Simulation summary

| Compound | Symmetry | Case | experiment | Method | Remark | Result |
|---|---|---|---|---|---|---|
| tetragonal KMnF3 | I4/mcm, tetragonal | - | KMnF3 (Pnma): ordered moment = 4.8 μB (for Mn, give or take 0.2, at 10 K, by neutron diffraction, on a powder) | TASK | not the ground state | highest spin moment of any atom 4.705 μ_B |
| Ba1 Bi1 F1 S2 | P4/nmm, tetragonal | - | - | PBEsol | - | atomic volume 24.1 Å^3/atom |
| Ga1 P1 S1 Se3 | P1, triclinic | - | - | TM | - | computed widest band gap in the vicinity of the Fermi level 1.877 eV; computed occupied-unoccupied gap 1.877 eV |
| As1 La8 S3 Se4 | R-3m, rhombohedral | - | - | r²SCAN | - | a 8.521 Å; c-axis length 21.03 Å |
| Sn1 Te3 | P4/mmm, tetragonal | As replacing Sn, 1 of 8 replaced | - | WC | - | density of states within about 0.4 eV of the Fermi energy 0.462 states/eV per atom |
| La1 Pt1 Sn1 | P31m, trigonal | - | - | MGGAC | - | density of states within about 0.4 eV of the Fermi energy 0.351 states/eV per atom |
| O4 Sn1 Sr2 | Cmce, orthorhombic | Rh replacing Sn, 1 of 4 replaced | - | optPBE-vdW | - | net μ_spin per cell 1 μ_B; highest spin moment of any atom 0.592 μ_B |
| Be2 Te3 Zn1 (0 1 0) | Cc, monoclinic | 12.2 Å thick film | - | PBEsol | - | ionization potential 5.19 eV |
| Pu1 Ru2 Si2 (1 0 0) | I4/mmm, tetragonal | 6.1 Å thick film | - | LDA | - | E_vac − E_F 4.54 eV |
| AgCu2SnSe4 | I-42m | - | - | BEEF-vdW | - | density of states within about 0.4 eV of the Fermi energy 0.533 states/eV per atom |
| Hf2 Ru1 Zn1 | P4/mmm, tetragonal | - | - | r²SCAN | - | a 3.230 Å; c-axis length 6.638 Å |
| Br2 Cd1 Cl4 Rb1 Sb1 | C2, monoclinic | - | - | r²SCAN | - | Debye temperature (elastic) 124.0 K |
| C1 Si2 | I-4m2, tetragonal | Ga replacing Si (next to 4 C), 1 of 20 replaced | - | r²SCAN | - | a 3.286 Å; c-axis length 14.58 Å; average of the 4 shortest interatomic distances from the doping site 2.075 Å; per-atom volume change ΔV/V_0 0.640 % |
| Al5 Cu3 Pt4 Ta2 Ti2 | Fmm2, orthorhombic | - | - | r²SCAN | - | density of states within about 0.4 eV of the Fermi energy 0.584 states/eV per atom |
| Ga2 Sn1 Ti5 | Fmmm, orthorhombic | neutral Sn vacancy, 32 atoms per supercell, pure elements as reference | - | HSE06 | doubtful: it includes the strain energy of another functional's geometry | energy of formation 3.26 eV |
| Cs2NiCl5 | I4mm | (100) surface, 10.8 Å film | - | PBEsol | - | ionization potential 6.12 eV |
| Pb3S2Se | P21/m | (010) surface, 8.4 Å film | - | LAK | - | ionization potential 4.76 eV |
| Ba1 Mg2 Sb2 | C2/c, monoclinic | neutral Mg antisite on the Sb site, 40 atoms per supercell, pure elements as reference | - | LDA | doubtful: it includes the strain energy of another functional's geometry | energy of formation 3.24 eV |
| C1 Mo2 N3 Ta2 | P3m1, trigonal | W replacing Mo (next to 3 C and 3 N), 25% W doping | - | PBEsol | - | density of states within about 0.4 eV of the Fermi energy 0.312 states/eV per atom |
| Hf3 N5 Ti2 (0 0 1) | I4/mmm, tetragonal | 11.0 Å thick film | - | mBEEF | doubtful: it includes the strain energy of another functional's geometry | E_surf 1.11 J/m^2 |
| Hf1 Rh3 Zr2 | Immm, orthorhombic | - | - | PBEsol | - | formation energy from the elements -0.84 eV/atom |
| Ca1 Mg5 P4 (11-20) | P-3m1, trigonal | 8.4 Å thick film | - | LDA | - | computed band gap E_g 1.20 eV |
| Nb1 Rh2 Zn1 | I4/mmm, tetragonal | - | - | LDA | - | density of states within about 0.2 eV of the Fermi energy 0.379 states/eV per atom; mean carrier speed at the Fermi energy 5.551 10⁵ m/s |
| F6 In1 Ni1 (10-10) | R-3, rhombohedral | 4.4 Å thick film | - | PBEsol | - | E_surf 0.38 J/m^2 |
| Ti6Al2N | P-3m1 | Ga substituting for Al, 1 in 6 | - | r2SCAN+SOC | - | density of states within about 0.4 eV of the Fermi energy 0.903 states/eV per atom |
| full-Heusler MnCo2Al (1 1 0) | - | 8.0 Å thick film | - | BEEF-vdW | - | density of states within about 0.2 eV of the Fermi energy 0.847 states/eV per atom; spin polarization around the Fermi energy 28.46 %; highest spin moment of any atom 3.120 μ_B |
| Nb3 Ru1 Ta2 | Cmmm, orthorhombic | - | - | PBEsol | - | formation energy from the elements -0.15 eV/atom |
| Mo1 S1 Se1 | R3m, rhombohedral | two-dimensional crystal, number of layers: 1 | - | LDA | doubtful | EA 4.55 eV |
| Ni4 Sn2 Y1 Zn1 | R-3m, rhombohedral | - | - | PBEsol | - | formation energy from the elements -0.36 eV/atom |
| C6 Mo1 Nb2 W3 | Pmm2, orthorhombic | - | - | r²SCAN | - | a 2.842 Å; b lattice parameter 2.957 Å; c-axis length 15.38 Å |
| O1 Sc2 Zr1 (10-10) | P6_3/mmc, hexagonal | 10.9 Å thick film | - | HSE06 | doubtful: it includes the strain energy of another functional's geometry | E_surf 1.65 J/m^2 |
| Al1 N1 Ni1 O1 (1 0 1) | P4/nmm, tetragonal | 15.6 Å thick film | - | GAM | - | E_vac − E_F 4.08 eV |